Calculated properties

r²SCAN predicts that ZnTeO4 (space group P2/c) has a volumetric mass density of 6.38 g/cm³, an E_compound − E_competing phases of -19 meV/atom and a cohesive energy (E_coh) of 3.77 eV per atom. r2SCAN+U predicts that GdCuW2O8 (space group P-1) has a volumetric mass density of 7.86 g/cm³ and an E_compound − E_competing phases of 11 meV/atom. an independent-particle absorption spectrum (r2SCAN+rVV10, shifted to HSE06's gap) predicts that pseudobrookite-type TiGa2O5 has a calculated absorption onset relative to the band gap of 0.40 eV, a refractive-index anisotropy at 589 nm of 0.054 and a n at 589 nm of 2.05. Experimentally, SrWO4 (I41/a) has a highest zone-centre phonon of 921 cm⁻¹ (room-temperature Raman scattering). r²SCAN gives scheelite strontium tungstate (space group I4_1/a, no. 88) a highest Γ-point phonon frequency without LO–TO splitting of 928 1/cm, a strongest IR line intensity at 770–1250 cm⁻¹ normalized to the sum over the entire spectrum of 51 %, an IR intensity of the strongest mode between 770 and 1250 cm⁻¹ of 1804 km/mol per formula unit, a ΣI_IR/V (770–1250 cm⁻¹) of 30.60 km/mol per Å³ and a frequency of the strongest IR mode between 770 and 1250 cm⁻¹ of 803 1/cm. When AuMn (P4/mmm) is measured, the ordered moment is 4.6 μB (CsCl type, tetragonally distorted at room temperature, for Mn, extrapolated to 0 K). r²SCAN gives AuMn (space group P4/mmm, no. 123) a maximum on-site magnetic moment of 4.21 Bohr magnetons, a net magnetization of 0.00 T, a magnitude of the spin polarization at the Fermi level of 0.00 % and a magnetic energy difference ΔE = E_other − E_FM (lowest-energy other order) of -114 meV per magnetic atom. r²SCAN predicts that an AlInSe2(310) slab (space group I4/mcm, no. 140) has a surface energy γ of 0.2 J/m². r2SCAN+rVV10 gives SrZr4Te8 (space group C2/m) a bandwidth of hyperbolic dispersion of 0.39 eV, a C*_ab of 10, a CIE 1976 lightness (L*) of 54.3, an a* value of 10, a b* component in CIE L*a*b* color space of 2 and a lowest plasma energy E_p over electric-field directions of 0.43 eV. GGA-PBEsol gives In3Te2Se2 (space group C2/m, no. 12) a bulk modulus K of 43 GPa. r2SCAN+rVV10 gives an YKTe2(10-17) slab (space group R-3m, no. 166) a surface energy γ of 0.5 J/m². r²SCAN predicts that the (111) surface of GeO2 (space group Fdd2) (remark: perhaps lowered by a distortion) has a surface energy γ of 0.2 J/m². a fit to the RPA's screening (on r2SCAN's bands) predicts that ZnTe (space group F-43m) has a range-separation parameter of 1.17 Å⁻¹. r²SCAN gives Nb9ZrBa4O18 (space group I4/mmm, no. 139) a magnetic moment of 0.0 μB per atom. r2SCAN+D4 predicts that the (010) surface of SiSe (space group Cmc21) has a surface energy γ of 0.1 J/m². a model fitted to full electron-phonon transport (PBEsol, on bands fitted to HSE06's, with spin-orbit coupling) predicts that zinc-blende beryllium sulfide (space group F-43m, no. 216) has a highest direction-averaged hole power factor (PF), modeled by a fit to full matrix elements of 28 μW/(cm K²). r²SCAN gives Y5GeTe5 (space group C2/m, no. 12) a reflectance difference between polarizations at 633 nm of 5 points, an imaginary part of the interband dielectric function averaged over 800–2500 nm of 2.2, a spectrally averaged (700–1350 nm) volume-normalised absorption of a small nanosphere in water of 3.8 μm² per μm³ and a spectrally averaged (400–700 nm) volume-normalised absorption of a small nanosphere in water of 9.3 μm² per μm³. r2SCAN, from the optical spectrum gives SnNi2Dy6 (space group Immm, no. 71) a conduction-electron plasma energy of 1.73 eV. r²SCAN predicts that the (100) surface of Ba8Zr3Sb4O24 (space group I4/mmm) has a surface energy γ of 1.2 J/m². r²SCAN predicts that Pb4Hg (space group R-3m, no. 166) has a V/N of 30 Å^3/atom. the Bethe-Salpeter equation (on r2SCAN's bands, from G0W0's gap) predicts that wolframite-type ScNbO4 (space group P2/c) has a calculated E_opt (lowest bright exciton, QP gap from G0W0) of 4.81 eV. r²SCAN gives Ru4Ca3Sr3O14 (space group P1, no. 1) a volumetric mass density of 5.55 g/cm³, an E_compound − E_competing phases of 20 meV/atom, a cohesive energy (E_coh) of 5.43 eV per atom and a Fermi-level density of states of 0.19 per eV per atom. GGA-PBEsol predicts that PtNi8Ca3 (space group R-3m, no. 166) has a rigidity modulus of 58 GPa and a Young's modulus (Y) of 151 GPa. r²SCAN predicts that MoLu2Ba3O9 (space group P-3m1, no. 164) has a magnetic moment of 0.0 μB per atom. r2SCAN+U predicts that Zn3Ni3As4O16 (space group P2_1/c, no. 14) has a bulk modulus K of 76 GPa. r2SCAN+rVV10 with the gap of HSE06, with independent particles predicts that BeCd3Te4 (space group P-43m, no. 215) has a film extinction coefficient at 633 nm of 0.00 and a film refractive index at 633 nm of 2.96.